First-principles data

* cubic Ag₃PO₄, [001] axis strained by +1.6%, remaining dimensions unchanged: DFT-HSE06 calculated band gap 1.78 eV
* beta-MoSi₂ (space group P6₂22, No. 180), -0.5% [11-20] uniaxial strain: DFT-HSE06 calculated lowest direct bandgap 1.107 eV, median optical excitation energy 4.224 eV, E_strained − E_unstrained 0.476 meV per atom, σ (uniaxial, tension positive) -2.147 GPa
* cubic Mg₂Pd₆B (space group Fm-3m, No. 225): PET-MAD-S 1.6 (machine-learned potential) G_Hill 54.69 GPa, Young's modulus E in the Hill approximation 144.4 GPa, single-crystal elastic constant C11 197.3 GPa, single-crystal elastic constant C12 102.5 GPa, single-crystal elastic constant C44 60.16 GPa, ν_VRH 0.321
* monoclinic VMo₃S₇Se (space group Cm, No. 8), -3% [001] uniaxial strain: rVV10 DOS near EF (about ±0.4 eV) 0.356 states/eV per atom, E_strained − E_unstrained 9.700 meV per atom, σ (uniaxial, tension positive) -5.592 GPa
* hexagonal Ni₂Mo₃O₈ (space group P6₃mc, No. 186), (0001) biaxial strain, ε = -1%: DFT-HSE06 (remark: doubtful: a label or description may not fit the structure that was computed) magnetic moment per atom 0.31 μ_B/atom
* hexagonal FePdS₂ (space group P-6m2, No. 187): DFT-HSE06 magnetic moment per atom 0.74 μ_B/atom
* trigonal Fe₉Al₂Ga (space group P-3m1, No. 164): DFT-HSE06 ΔEf -0.14 eV/atom
* tetragonal Pd₃Mg (space group I4/mmm, No. 139): PBEsol+SOC calculated band gap 0.00 eV
* rhombohedral Co₄NiVS₈ (space group R3m, No. 160), (0001) biaxial strain, ε = +3%: DFT-r2SCAN strain perpendicular to the (0001) plane -2.190 %
* cubic CaWF₆ (space group Fm-3m, No. 225): PET-OMat-S (machine-learned potential) average volume per atom 19.7 Å³ per atom
* rhombohedral PbIn₂SnO₆ (space group R-3, No. 148): DFT-PBEsol single-crystal elastic constant C33 120.0 GPa, single-crystal elastic constant C44 29.06 GPa, ν_VRH 0.294, polycrystalline longitudinal sound velocity 4.781 km/s, polycrystalline shear wave velocity 2.583 km/s, Debye temperature ΘD from the average sound velocity 342.3 K
* Ba3LaAg4 (space group P4/mmm): DFT-PBEsol DOS near EF (about ±0.2 eV) 0.935 states/eV per atom
* δ-SnAu (space group P63/mmc): OFR2 average volume per atom 22.6 Å³ per atom [observed: volume = 22.35 Å³/atom (diffraction)]
* rhombohedral Pb₃Nb₂O₈ (space group R-3m, No. 166): MACE-MPA-0 (machine-learned potential) lowest Γ-point phonon frequency excluding acoustic modes (imaginary reported as negative) -57.17 cm-1
* orthorhombic Be₂Ag₄SiGeSe₈ (space group Amm2, No. 38): PET-MAD-S 1.6 (machine-learned potential) G_Hill 21.75 GPa, Young's modulus E in the Hill approximation 57.76 GPa, ν_VRH 0.328, polycrystalline longitudinal sound velocity 3.965 km/s, polycrystalline shear wave velocity 2.006 km/s, Debye temperature ΘD from the average sound velocity 236.5 K
* tetragonal Mg₂CdZn₂Se₅ (space group I-4m2, No. 119), +2.4% [100] uniaxial strain: TASK calculated lowest direct bandgap 3.121 eV
* monoclinic Ti₂W₃Ni (space group C2, No. 5), under 2 GPa: AM05 DOS near EF (about ±0.2 eV) 0.932 states/eV per atom
* tetragonal NpCl₄ (space group I4₁/amd, No. 141): DFT-r2SCAN largest local spin magnetic moment μ_spin 2.939 μ_B
* Ta3Ag2 (space group I4/mmm): TM DOS near EF (about ±0.2 eV) 0.592 states/eV per atom
* tetragonal Ti₃Cu₄ (space group I4/mmm, No. 139), (001) biaxial strain, ε = +2.4%: DFT-PBEsol average volume per atom 13.8 Å³ per atom [observed: unstrained Ti3Cu4 (I4/mmm): volume = 13.86 Å³/atom (diffraction)]
* Sr2MgTe3 (space group P-3m1), P-3m1 order with 17% unlike pairs: SevenNet-0 (machine-learned potential) ΔEf -1.42 eV/atom
* tetragonal Na₂ZnGeTe₄ (space group I-4, No. 82): DFT-r2SCAN calculated lowest direct bandgap 1.647 eV
* rhombohedral Mo₆Al₇ (space group R-3m, No. 166), +2% [0001] uniaxial strain: EAM (force field) (remark: doubtful: it relaxed to a cell whose proportions differ from the given one's by over 8%) E_strained − E_unstrained 4.193 meV per atom, σ (uniaxial, tension positive) 4.184 GPa
* tetragonal Co₂PdGeSi₂ (space group P4/mmm, No. 123), under 6 GPa: DFT-r2SCAN ΔV/V -3.082 %
* tetragonal Ba₄Ge₃O₁₀ (space group I4/mmm, No. 139): DFT-PBEsol average volume per atom 13.0 Å³ per atom
* FeCo2Pd (space group P4/mmm): DFT-PBEsol magnetic moment per atom 1.61 μ_B/atom
* trigonal TiP₂O₆F₂ (space group P-3m1, No. 164): DD-RSH-CAM calculated band gap 6.31 eV
* monoclinic Ca₂GeF₈ (space group C2/m, No. 12): DFT-HSE06 calculated lowest direct bandgap 7.877 eV
* tetragonal Zr₈CoNiGa₂ (space group P422, No. 89): AM05 (remark: doubtful: it includes the strain energy of another functional's geometry) ΔEf -0.38 eV/atom
* CuBi3O6 (space group P2/m): DFT-PBEsol hole effective mass (harmonic mean over directions) 1.714 mₑ
* hexagonal Nb₂CrFe₃ (space group P6₃/mmc, No. 194), +2.4% [0001] uniaxial strain: PET-OMat-S (machine-learned potential) average volume per atom 13.3 Å³ per atom
* trigonal RbCaSbI₆ (space group P312, No. 149): DFT-PBEsol G_Hill 3.15 GPa, Young's modulus E in the Hill approximation 8.40 GPa, single-crystal elastic constant C11 19.03 GPa, single-crystal elastic constant C12 11.22 GPa, single-crystal elastic constant C13 6.83 GPa